Computed values

According to N12, HfAgZn2 (Fm-3m, No. 225) has a formation energy of 0.0 eV per atom.
At the DFT (r2SCAN) level, TaTi (P4/nmm) (+3% biaxial strain in the (100) plane) shows a density of states within about 0.2 eV of the Fermi level of 1.799 states/eV per atom, a mean Fermi velocity of 3.176 10⁵ m/s, an energy relative to the unstrained cell of 14.09 meV/atom and a mean in-plane stress, positive in tension of 4.088 GPa.
According to mTASK, CdCr2GeO6 (R3, No. 146) (in the unit cell of CdCr2SnO6) has a largest spin moment on one atom of 3.192 μB.
According to DFT (PBEsol), tetragonal YNbO4 (remark: doubtful) has a hole mass (harmonic mean over directions) of 1.945 m_e.
At the MACE-MPA-0 (machine-learned potential) level, SrLaRu2Ge2 (P4mm, No. 99) (shear strain of +6.75% between the [100] and [001] directions) shows an energy relative to the unstrained cell of 8.433 meV/atom and a shear stress of 1.705 GPa.
At the PET-MAD-S 1.6 (machine-learned potential) level, ordered Hg0.375Zn0.625S0.75Se0.25 (P3m1, No. 156) shows an elastic constant C44 of 18.40 GPa, a Poisson's ratio (Hill average) of 0.340, a longitudinal speed of sound in a polycrystal of 3.983 km/s, a transverse speed of sound in a polycrystal of 1.961 km/s and an elastic Debye temperature of 231.6 K.
At the SCAN level, Cu2CoO3 (Pmmn, No. 59) (remark: doubtful) shows a magnetic moment of 0.2 μB per atom.
At the MACE-MPA-0 (machine-learned potential) level, CrMnAs2 (Pmn21, No. 31) (under biaxial strain of +1% in the (100) plane, other dimensions fixed) shows an energy relative to the unstrained cell of 1.604 meV/atom and a mean in-plane stress, positive in tension of 1.640 GPa.
At the PET-OMat-S (machine-learned potential) level, Mn2FePd9 (P-3m1, No. 164) shows an elastic constant C44 of 49.65 GPa, a Poisson's ratio (Hill average) of 0.329, a longitudinal speed of sound in a polycrystal of 4.659 km/s, a transverse speed of sound in a polycrystal of 2.351 km/s and an elastic Debye temperature of 318.7 K.
At the vdW-DF-C09 level, CaBe2Ge2-type YIr2Si2 (uniaxially strained by +1.2% along [001]) shows a density of states within about 0.2 eV of the Fermi level of 0.521 states/eV per atom.
According to BEEF-vdW, CsPrS2 (R-3m) has a spin polarisation near the Fermi level of 100 %.
At the DFT (LDA) level, Ta3Co3Al2 (R32) (remark: doubtful: it includes the strain energy of another functional's geometry) shows a formation energy of -0.2 eV per atom.
At the hybrid DFT (HSE06) level, MgMnSi (P4/nmm, No. 129) (remark: doubtful) shows a shear modulus (Hill average) of 42.88 GPa, a Young's modulus (Hill average) of 104.5 GPa, an elastic constant C11 of 114.9 GPa, an elastic constant C12 of 29.73 GPa, an elastic constant C13 of 31.38 GPa and an elastic constant C33 of 143.6 GPa.
At the PBEsol+DMFT level, RuNi3Cu4 (Cmm2, No. 35) shows a largest lasting moment of a d shell in the paramagnet of 0.441 μB, a largest instantaneous moment of a d shell of 1.518 μB and a mass enhancement of the quasiparticles of 1.777.
In the lab, SrCuSF (P4/nmm) shows a = 3.957, c = 8.66 Å (diffraction). At the DFT (PBEsol) level, SrCuSF (P4/nmm) shows a lattice constant a of 3.904 Å, a lattice constant c of 8.561 Å, a density of 5.147 g/cm³ and a mean distance to the nearest neighbour of 2.413 Å.
According to DFT (r2SCAN), Lu2AlNbO7 (Cm, No. 8) ((001) biaxial strain, ε = +0.8%) has a volume of 14 Å³ per atom.
At the DFT (PBEsol) level, SrCoNi4 (P-6m2, No. 187) shows a density of states within about 0.2 eV of the Fermi level of 1.407 states/eV per atom, a spin polarisation near the Fermi level of -69.17 % and a largest spin moment on one atom of 1.661 μB.
At the SevenNet-l3i5 (machine-learned potential) level, Ti2Cu3 (I4/mmm, No. 139) ((001) biaxial strain, ε = -0.5%) shows an energy relative to the unstrained cell of 0.231 meV/atom and a mean in-plane stress, positive in tension of -0.527 GPa.
According to DFT (PBEsol), SbP3 (R3, No. 146) has a formation energy of 0.1 eV per atom.
At the rev-vdW-DF2 level, V2MoSe6 (P-6m2, No. 187) (uniaxially strained by +1% along [11-20]) shows a largest spin moment on one atom of 0.837 μB, an energy relative to the unstrained cell of 0.837 meV/atom and a uniaxial stress, positive in tension of 1.321 GPa.
At the HSE06+D3 level, CTe2 (Pbcn) shows a volume of 39 Å³ per atom.
According to DFT (r2SCAN), Ag2B (P63/mmc, No. 194) has a volume of 14 Å³ per atom.
According to SOGGA, rock-salt YN ((110) biaxial strain, ε = +1.6%) has an energy relative to the unstrained cell of 8.310 meV/atom and a mean in-plane stress, positive in tension of 5.864 GPa.
According to rev-vdW-DF2, HgCN2 (P21/c, No. 14) ((001) biaxial strain, ε = -1.5%) has a calculated band gap of 1.8 eV.
At the DFT (r2SCAN) level, Li2NiO2 (P-3m1) (spins parallel) shows a largest spin moment on one atom of 1.606 μB.
According to WC, Ga2PtNiN (P4/mmm, No. 123) (at p = 10 GPa) has a density of states within about 0.2 eV of the Fermi level of 0.369 states/eV per atom.
At the DFT (r2SCAN) level, TiNb4 (C2/m, No. 12) (uniaxially strained by -0.8% along [100]) shows a density of states within about 0.2 eV of the Fermi level of 1.373 states/eV per atom, an energy relative to the unstrained cell of 0.554 meV/atom and a uniaxial stress, positive in tension of -1.024 GPa.
At the PET-MAD-S 1.6 (machine-learned potential) level, Ag5InF8 (C2/m, No. 12) (remark: doubtful: it relaxed to a cell whose proportions differ from the given one's by over 8%; without LO-TO splitting) shows a highest zone-center phonon of 464 cm⁻¹.
At the rMS-RPBEl level, a sheet of PbFI (+2% uniaxial strain in its plane, at right angles to a shortest lattice vector) shows an ionization energy of 6.5 eV.
At the hybrid DFT (HSE06) level, In4Al2Sb3As3 (P3m1) (remark: doubtful: it includes the strain energy of another functional's geometry) shows a formation energy of -0.3 eV per atom.
According to DFT (LDA), Cs2S5 (C2/m, No. 12) has a formation energy of -0.7 eV per atom.
At the hybrid DFT (HSE06) level, Co4AgRu5 (P4/mmm, No. 123) (uniaxially strained by +2% along [100]) shows a density of states within about 0.2 eV of the Fermi level of 0.420 states/eV per atom, a spin polarisation near the Fermi level of -13.67 % and a largest spin moment on one atom of 2.208 μB.